rhombohedral Zn₃InAlO₆ (R3m, #160) was studied in HSE03, where its computed VBM–CBM gap equals 2.87 eV.
Measurements on GeO2 (P42/mnm) find a band gap of 4.68 eV (rutile, 10 K, optical absorption). tetragonal GeO₂ (started as rutile) was studied in PBE+D3(BJ), where its computed VBM–CBM gap equals 1.31 eV.
When unstrained MnO2 (β, P42/mnm) is measured, the band gap is 0.26 eV. Within PW91, beta-MnO₂ (-2.4% biaxial strain in the (001) plane) is found to have a computed VBM–CBM gap of 0.00 eV.
trigonal ordered Sc₀.₅Ga₀.₅N (P3m1, #156) (+2% biaxial strain in the (11-20) plane) was studied in GW (G0W0@PBE), where its computed VBM–CBM gap equals 2.79 eV.
As measured, Sr2CaMoO6 (P21/c) has an optical gap of 2.7 eV (at room temperature, from the onset of optical absorption). Sr2CaMoO6 (Fm-3m) was studied in PBEsol, where its computed VBM–CBM gap equals 2.06 eV.
K2NiF4-type Ca₂SiO₄ (I4/mmm, #139) (+2% biaxial strain in the (110) plane, other dimensions held) was studied in HSE06@PBE, where its computed VBM–CBM gap equals 6.37 eV.
Within AM05, orthorhombic ordered InP₀.₂₅As₀.₇₅ (Cmm2, #35) (+3.6% biaxial strain in the (100) plane) is found to have a computed VBM–CBM gap of 0.00 eV.
Within r2SCAN, rhombohedral ScZnInO₄ (R3m, #160) (+2% biaxial strain in the (0001) plane) is found to have a computed VBM–CBM gap of 2.09 eV.
Within rev-vdW-DF2, Ti2CuAl (Cmmm) (+1.2% uniaxial strain along [100]) is found to have a computed VBM–CBM gap of 0.00 eV.
Within LAK, MgZnAsCl (P3m1) (at 1.5 GPa) (remark: doubtful: so small a gap may close between the k-points) is found to have a computed VBM–CBM gap of 0.06 eV.
trigonal KZnLaH₆ (P3m1, #156) was studied in PBE0@PBE, where its computed VBM–CBM gap equals 3.56 eV.
monoclinic YLuSi₂O₇ (C2, #5) was studied in AM05, where its computed VBM–CBM gap equals 4.94 eV.
As measured, W0.75Mo0.25S2 (alloy, P63/mmc) has a band gap of 2.27 eV (1 layer, 300 K, scanning tunnelling spectroscopy). Within GW (G0W0@PBE), orthorhombic ordered W₀.₇₅Mo₀.₂₅S₂ (Pmm2, #25) is found to have a computed VBM–CBM gap of 1.25 eV.
Within GW (G0W0@LDA), trigonal Al₃AsSb₂ (P3m1, #156) (+3% shear strain between [0001] and [1-100]) is found to have a computed VBM–CBM gap of 0.72 eV.
Within r²SCANh, Sr2Hf2O5Te (I422) (at 2 GPa) is found to have a computed VBM–CBM gap of 2.80 eV.
monoclinic Pt₅Ni₃Si₈ (Pm, #6) (at 4.5 GPa) was studied in PBEsol, where its computed VBM–CBM gap equals 0.00 eV.